First-principles data

Within DFT-r2SCAN, Ti2Ni in Fmmm is found to have a volume of 14.4 Å³/atom. Experiment gives Ti2Ni (Fd-3m) a volume of 15.11 Å³/atom (diffraction).

Within PET-MAD-S 1.6+D3(BJ) (machine-learned potential), monoclinic Al₅InGa₂P₂As₆ in No. 8 is found to have a formation energy of -0.53 eV/atom.

hexagonal ScFe₅ in No. 191 was studied in TASK, where its density of states within about 0.4 eV of the Fermi level equals 0.695 states/eV per atom, its spin polarisation near the Fermi level equals -59.69 % and its largest spin moment on one atom equals 2.517 μB.

Within WC, rhombohedral Ag₆Cu (112̄0) in No. 166 (slab thickness = 5.7 Å) is found to have a density of states within about 0.2 eV of the Fermi level of 0.338 states/eV per atom.

Within DFT-HSE06, a (110) surface slab of Cu₈Sb (t ≈ 11 Å, outermost Cu atoms replaced with Mn) is found to have a density of states within about 0.2 eV of the Fermi level of 0.325 states/eV per atom, a spin polarisation near the Fermi level of -28.66 % and a largest spin moment on one atom of 4.260 μB.

monoclinic WSi₇GeC₇ in No. 8 (dopants on mutually distant sites) was studied in DFT-HSE06, where its density of states within about 0.4 eV of the Fermi level equals 0.144 states/eV per atom.

A sheet of Bi2Sb2S3Se3 in Pmc21 (1 layer) was studied in HSE06+D3(BJ), where its electron effective mass equals 0.16 m_e.

Within DFT-PBEsol, the (110) surface of Ca2PtAu in P4/mmm (5.0 Å film) is found to have a work function of 2.72 eV.

monoclinic CsSnFBr₂ (0 1 0) in No. 11 (slab thickness = 8.7 Å) was studied in DFT-HSE06 (remark: doubtful: the cells may differ in a second way, such as a distortion that only some of them made, so their differences needn't come from the stated change), where its electron affinity equals 2.12 eV.

Within B3PW91, the neutral point defect V_In (site 2 of 2) in monoclinic In₂GaAl₃N₆ in No. 6 (periodic cell with 24 atoms) is found to have a theoretical gap between filled and empty levels of 1.175 eV, a net spin moment of the cell of 3 μB and a largest spin moment on one atom of 0.576 μB.

The point defect O_Cl in elpasolite Cs₂NaYbCl₆ (1/24 substitution) was studied in DFT-PBEsol (remark: doubtful), where its mean distance from the doped site to its 2 nearest neighbours equals 2.187 Å.

Within DFT-HSE06, Pt substituting for Sn in Ti3Sn in Pm-3m (11.1% Pt) is found to have a density of states within about 0.4 eV of the Fermi level of 0.870 states/eV per atom.

orthorhombic IrPdSi₂ (1 1 0) in No. 26 (slab thickness = 9.0 Å) was studied in DFT-PBEsol, where its work function equals 4.60 eV.

The neutral point defect In_Pd in tetragonal HfPd₄In₃ in No. 139 (32-atom supercell, elemental reference states) was studied in OFR2 (remark: doubtful: it includes the strain energy of another functional's geometry), where its formation energy equals 2.10 eV.

Within DFT-PBEsol, F substituting for O (site 4 of 8) in HfNb2TiO8 in Pm (1 in 16) is found to have a density of states within about 0.4 eV of the Fermi level of 0.297 states/eV per atom.

Within r2SCAN+D3(BJ), a two-dimensional (2D) nanosheet of monoclinic HBiSe₂O₆ in No. 9 (1-layer) is found to have a hole mass (harmonic mean over directions) of 2.207 m_e.

Within DFT-r2SCAN, As substituting for Si (6-fold site) in ScIr6Si4 in P-6m2 (1 in 12) is found to have a lattice constant a of 7.010 Å, a lattice constant c of 3.766 Å, a mean distance from the doped site to its 6 nearest neighbours of 2.502 Å and a change in volume per atom of 0.651 %.

Within DFT-r2SCAN, MoRu3Ni4 in Cm is found to have a density of states within about 0.4 eV of the Fermi level of 1.220 states/eV per atom.

Pd substituting for Ir in IrAl3 in P63/mmc (5.56% Pd) was studied in vdW-DF2, where its density of states within about 0.4 eV of the Fermi level equals 0.221 states/eV per atom.

TlIn3Sc4O8 in Pm was studied in DFT-PBEsol, where its electron effective mass equals 0.48 m_e.

Within DFT-HSE06, monoclinic HgMg₂CdTe₄ in No. 8 is found to have a theoretical band gap of 1.38 eV.

Within DFT (LDA), Ti5Cu3 in Im-3m is found to have a volume of 13.9 Å³/atom.

The (10-10) surface of Sn2GeSi in P-3m1 (14.6 Å film, hydrogen-capped) was studied in DFT-PBEsol, where its theoretical band gap equals 0.00 eV.

Within HISS, a (100) surface slab of BaAl₂S₄ (~8 Å thick, indexed on the ordered crystal's axes, outermost S replaced by O) is found to have an electron affinity of 1.99 eV.

orthorhombic Cd₂HgS₂Te in No. 44 was studied in DFT-PBEsol, where its bulk modulus equals 53 GPa.

Within DFT-PBEsol, the point defect Zn_Cu (next to 8 Al and 4 Cu) in tetragonal AgCu₂Al₄ in No. 107 (1/10 substitution) is found to have a substitution energy of 0.37 eV.

Within DFT-r2SCAN, Re substituting for P in CuPN2 in I-42d (1 in 10) (remark: doubtful: two programs disagree under PBEsol) is found to have a substitution energy of 2.47 eV.

Within DFT-PBEsol, monoclinic Hf₂IrPd (0 0 1) in No. 12 (slab thickness = 13.3 Å) is found to have a work function of 4.43 eV.

Within DFT-r2SCAN, Al substituting for Pb (site 1 of 3) in SrPb3Ti4O12 in Amm2 (1 in 6) is found to have a substitution energy of -1.31 eV.

Within DFT-HSE06, the point defect As_P in orthorhombic Sr₄PSe₂ in No. 63 (1/6 substitution) is found to have a density of states within about 0.4 eV of the Fermi level of 0.372 states/eV per atom.

Within DFT-PBEsol, TiV6Mo5 in Cmmm is found to have a lowest optical phonon at the zone centre (negative if imaginary) of 138.2 cm⁻¹.

monoclinic Rb₃LuF₆ in No. 12 was studied in DFT-HSE06, where its formation energy equals -3.42 eV/atom.